Computed values

## Zr2N2O in P21/m, +3% biaxial strain in the (001) plane, other dimensions held
PET-MAD-S 1.6 (machine-learned potential) results
lowest optical phonon at the zone centre (negative if imaginary): -81.23 cm⁻¹

## WV3C4 in P-3m1
GFN1-xTB (tight binding) results
lowest optical phonon at the zone centre (negative if imaginary): 90.08 cm⁻¹

## GeSi2O6 in C2, on the lattice of TiSi2O6
DFT-PBEsol results
lowest optical phonon at the zone centre (negative if imaginary): 67.28 cm⁻¹
mean electronic relative permittivity: 2.517
long-wavelength refractive index (mean over directions): 1.586

## cubic SrF2 in Fm-3m
r2SCAN+D3(BJ) results
remark: doubtful
lowest optical phonon at the zone centre (negative if imaginary): 233.9 cm⁻¹

## matlockite-type BaFCl in P4/nmm
DFT-PBEsol results
lowest optical phonon at the zone centre (negative if imaginary): 80.44 cm⁻¹

## rhombohedral bismuth antimonide in R3m, uniaxial strain ∥ [0001]: +3%
MACE-MPA-0 (machine-learned potential) results
remark: doubtful: it relaxed to a cell whose proportions differ from the given one's by over 8%
lowest optical phonon at the zone centre (negative if imaginary): 107.9 cm⁻¹

## low cristobalite (silicon(IV) oxide)
DFT-PBE results
lowest optical phonon at the zone centre (negative if imaginary): 38.90 cm⁻¹
mean electronic relative permittivity: 2.220
long-wavelength refractive index (mean over directions): 1.490
birefringence (extraordinary less ordinary index): -0.003
expt.: electronic permittivity 2.2 (along c), refractive index 1.48 (low (α) cristobalite, at 589 nm, mean index), size of the birefringence 0.003 (β-cristobalite (low), at 589 nm)

## tetragonal ordered Si0.25Ge0.75 in P-4m2, +3.6% (001) biaxial strain
DFT-PBE results
lowest optical phonon at the zone centre (negative if imaginary): 86.35 cm⁻¹

## monoclinic CaZnCl4 in P2/m
PBE+D3(BJ) results
lowest optical phonon at the zone centre (negative if imaginary): 55.26 cm⁻¹
mean electronic relative permittivity: 3.173
long-wavelength refractive index (mean over directions): 1.781

## hexagonal AlNbC2 in P6_3mc
DFT-PBE results
lowest optical phonon at the zone centre (negative if imaginary): 86.02 cm⁻¹

## tetragonal AgO4I in I-42m, +1% (001) biaxial strain
PBE+D3(BJ) results
lowest optical phonon at the zone centre (negative if imaginary): 78.88 cm⁻¹

## rhombohedral In4AlP3Sb2 in R3m
PET-MAD-S 1.6 (machine-learned potential) results
lowest optical phonon at the zone centre (negative if imaginary): 29.94 cm⁻¹

## tetragonal ordered Si2.5Ge0.5C2 in I-4, +1% (001) biaxial strain
PET-OMAD-S+D3(BJ) (machine-learned potential) results
lowest optical phonon at the zone centre (negative if imaginary): 231.6 cm⁻¹

## orthorhombic IrPtSi2 in Pmm2
PET-OMat-S (machine-learned potential) results
lowest optical phonon at the zone centre (negative if imaginary): 95.23 cm⁻¹

## cubic Si3C5 in P-43m
Tersoff (force field) results
lowest optical phonon at the zone centre (negative if imaginary): 729.7 cm⁻¹

## orthorhombic Sc2TiGeO7 in Cmc2_1
rigid-ion Morse (force field) results
remark: doubtful: it relaxed to a cell whose proportions differ from the given one's by over 8%
lowest optical phonon at the zone centre (negative if imaginary): -28.49 cm⁻¹

## fluorite-type cobalt disilicide in Fm-3m, -0.8% (001) biaxial strain
DFT-PBEsol results
lowest optical phonon at the zone centre (negative if imaginary): 333.1 cm⁻¹

## trigonal zinc silicon nitride in P3m1, -0.75% (0001) biaxial strain
vdW-DF-cx results
lowest optical phonon at the zone centre (negative if imaginary): 161.1 cm⁻¹

## trigonal Hg2AsI in P3m1
SevenNet-0 (machine-learned potential) results
lowest optical phonon at the zone centre (negative if imaginary): -75.47 cm⁻¹

## tetragonal ordered CdS0.5Te0.5 in P4/mmm
DFT-PBE results
lowest optical phonon at the zone centre (negative if imaginary): -65.48 cm⁻¹

## Ga2PAs in R3m, on the lattice of In2PAs
PET-OMat-S+D3(BJ) (machine-learned potential) results
lowest optical phonon at the zone centre (negative if imaginary): 73.82 cm⁻¹

## orthorhombic lead metastannate in Amm2, +2.25% (010) biaxial strain, out-of-plane dimension fixed
DFT-PBE results
lowest optical phonon at the zone centre (negative if imaginary): -70.27 cm⁻¹

## trigonal Zn2Cd2Se3Te in P3m1
SevenNet-0 (machine-learned potential) results
lowest optical phonon at the zone centre (negative if imaginary): 27.95 cm⁻¹

## trigonal hafnium(IV) telluride in P-3m1, uniaxial strain ∥ [0001]: +2.4%
PBE+D3(BJ) results
lowest optical phonon at the zone centre (negative if imaginary): 101.0 cm⁻¹

## orthorhombic Cs2PbZnBr6 in Pmm2
DFT (LDA) results
lowest optical phonon at the zone centre (negative if imaginary): -117.5 cm⁻¹

## hexagonal InGaSSe in P-6m2
PBE+D3(BJ) results
lowest optical phonon at the zone centre (negative if imaginary): 23.09 cm⁻¹

## rocksalt scandium(III) nitride, +1% (111) biaxial strain
DFT-PBEsol results
lowest optical phonon at the zone centre (negative if imaginary): 293.1 cm⁻¹

## ScTaO4 in Cmc21
SevenNet-l3i5 (machine-learned potential) results
lowest optical phonon at the zone centre (negative if imaginary): 28.16 cm⁻¹

## LiNbO3-type magnesium titanium trioxide
rigid-ion Morse (force field) results
lowest optical phonon at the zone centre (negative if imaginary): 210.7 cm⁻¹

## cubic trilithium arsenide in Fm-3m
DFT-PBEsol results
lowest optical phonon at the zone centre (negative if imaginary): 192.2 cm⁻¹

## rocksalt hafnium(IV) carbide in Fm-3m, -1% (001) biaxial strain
RPBE results
lowest optical phonon at the zone centre (negative if imaginary): 404.3 cm⁻¹

## tetragonal strontium aluminum niobate in P4/mmm
DFT-PBE results
lowest optical phonon at the zone centre (negative if imaginary): -35.71 cm⁻¹